Computed values

2H-tungsten disulfide, carriers: both | a model fitted to full electron-phonon transport (PBEsol, on bands fitted to HSE06's) | peak directionally averaged thermoelectric power factor for holes, predicted by a model fit to full matrix elements: 37 μW/(cm K²)
TaNbMo [Fmm2] | the bands' velocities (r²SCAN, with PBEsol's spin-orbit correction) | Drude plasma energy at the r2SCAN level, with any correction for the spin-orbit interaction: 7.52 eV
YbPd [Pm-3m], (211) surface | DFT (r2SCAN) | work function: 2.99 eV
tetragonal magnesium manganese selenide Mg4MnSe5 [I-4] | r²SCAN+rVV10 | lowest optical phonon frequency at Γ: 81 cm⁻¹
tetragonal MgHgSi2P4 [I-4] | phonons at Γ and the response to a field (r²SCAN) | static dielectric constant εs (AMSET input): 12.7 | effective phonon energy for polar optical scattering: 34 meV
Sr3Zn2P4 [C2/m] | r²SCAN+rVV10 (remark: without scattering by electrons) | κ_lat along the a axis at 300 K from the phonon Boltzmann equation in r2SCAN: 3.52 W m⁻¹ K⁻¹ | b-axis lattice thermal conductivity at 300 K from the Boltzmann transport equation with r2SCAN: 4.46 W m⁻¹ K⁻¹ | κL along c at 300 K (r2SCAN-BTE): 3.13 W m⁻¹ K⁻¹ | lattice contribution to the thermal conductivity at 300 K (directional average, single isotope per element, r2SCAN + BTE): 3.78 W m⁻¹ K⁻¹ | lattice thermal conductivity along the most conductive direction at 300 K (BTE, r2SCAN): 4.46 W m⁻¹ K⁻¹
orthorhombic barium disilicide [Pnma] | r²SCAN, from the elastic constants | vL (polycrystal): 4.11 km/s | S-wave velocity VS of the polycrystalline aggregate: 2.38 km/s | θD from the elastic constants Cij: 254 K; vs experimental value: longitudinal speed of sound = 4.1 km/s (measured sound velocity), Debye temperature = 260 K
monoclinic Cu2ZnSiSeS3 [Cm] | DFT (r2SCAN) | optical dielectric constant calculated with r2SCAN: 7.11
monoclinic titanium telluride Ti2Te [C2/m], (001) slab | DFT (r2SCAN) | work function: 3.80 eV
orthorhombic europium thioaluminate (EuAl2S4) [Cccm] | DFT (r2SCAN) | enthalpy of formation: -1.66 eV per atom
orthorhombic strontium thallium nitride Sr7Tl3N2 [Cmmm] | DFT (r2SCAN) | maximum local magnetic moment: 0.26 μ_B | μ_0M_s: 0.00 T | Fermi-level spin polarization magnitude: 0.00 % | ferromagnetic stabilization energy relative to the lowest competing magnetic order: -19 meV per magnetic atom
rhombohedral indium tungsten oxide In6WO12 [R-3] | r²SCAN, harmonic | ω_max (r2SCAN): 822 cm⁻¹ | lowest wavenumber of the cell-doubling phonons calculated with r2SCAN (negative if imaginary): 52 cm⁻¹ | band-edge frequency ratio f_upper/f_lower of the first phononic bandgap calculated with r2SCAN (1 if no gap exists): 1.16 | harmonic vibrational heat capacity per unit volume at 298 K calculated with r2SCAN: 2.637 MJ/(m³·K)
ScHf5 [P-62m], (21-30) surface | DFT (r2SCAN) | E_surf: 1.96 J/m2
tetragonal Cu2BeSiTe4 [I-4] | MPB, on r²SCAN with the gap of HSE06 | min. pitch of two adjacent waveguides operating at 1310 nm: 972 nm
tetragonal Sc2BC2 [I4/mmm] | DFT (r2SCAN) | net spin moment: 0.00 μB per atom
chromium vanadate-III, temperature: 300 | Boltzmann equation in r²SCAN | average frequency-normalised phonon broadening at 300 K at the r2SCAN level: 0.6 % | coherence fraction κC/(κP + κC) at 300 K from r2SCAN BTE calculations: 0.76 %
orthorhombic terbium(III) selenide (Tb2Se3) [Pnma] | hybrid DFT (HSE06) (remark: 4f levels left out) | calculated smallest direct band-gap energy Eg,dir: 0.96 eV
monoclinic calcium zinc oxide Ca4ZnO5 [C2/m] | DFT (r2SCAN) | bulk modulus B: 124 GPa
monoclinic HfGe2O6 [C2/c], spin-unpolarized | DFT (r2SCAN) | volume per atom: 14.0 A^3/atom
Cd6PdO8 [Fm-3m] | hybrid DFT (HSE06) | calculated band gap: 1.52 eV
monoclinic Sr2Ti6O11N2 [Cm] | r²SCANh | enthalpy of formation: -3.11 eV per atom
tetragonal copper indium telluride (CuInTe2) [I-42d] | DFT (r2SCAN) | theoretical density: 5.94 g/cm3 | E_hull (compound itself excluded from the hull): -31 meV atom⁻¹ | cohesive energy Ec: 3.07 eV per atom; vs experimental value: density = 6.1 g/cm³ (chalcopyrite), cohesive energy = 2.78 eV per atom (mass spectrometry)
monoclinic NiMnP2O7 [C2], (20-1) slab | r²SCAN+U | E_surf: 0.86 J/m2
niobium indium carbide MAX phase | DFT (r2SCAN) | electrical resistivity due to phonon scattering at 300 K in the direction of highest conductivity (r²SCAN plus any spin-orbit coupling correction): 19.94 micro-ohm cm
CrB-type LaGa, wavelength: 633, thickness: 10 | PBEsol, for the best-conducting or the mean polarisation (remark: above a zero of ε1 at 0.25 eV that is too damped to count) | first plasmon energy Ep (best-conducting or mean polarisation): 12.08 eV
trigonal indium telluride In2Te [P-3m1] | Boltzmann equation in r²SCAN+rVV10 | average phonon broadening relative to mode frequency at 300 K from the BTE with the r2SCAN functional: 6.53 %
Hf2Se [Pnnm] | r²SCAN+rVV10 | volume per atom: 19.3 A^3/atom
rock-salt magnesium sulfide [Fm-3m] | derived from AMSET without the carriers' screening of phonons (r²SCAN's bands fitted to HSE06's, with spin-orbit coupling), and from the phonons' Boltzmann equation (r²SCAN+rVV10) | maximum p-type thermoelectric figure of merit at 900 K (κL scaled from 300 K): 0.234
orthorhombic La2GeP [Cmcm] | DFT (r2SCAN) | volume per atom: 27.8 A^3/atom
orthorhombic strontium copper fluoride Sr2CuF6 [Cmce] | r²SCAN+U | shear modulus G: 31 GPa | Young's modulus: 82 GPa
Ba3Ca3Sb2N2 [P63/mmc] | a photodiode's simulation (drift-diffusion, with HSE06's gap and carriers and r²SCAN+rVV10's spectrum) | bandwidth-efficiency product: 0.00 GHz | photodiode quantum efficiency (QE) at 980 nm: 0.00 %
tetragonal hafnium tin antimonide Hf2SnSb3 [P-4m2] | r²SCAN+rVV10 | shear modulus G: 48 GPa | Young's modulus: 123 GPa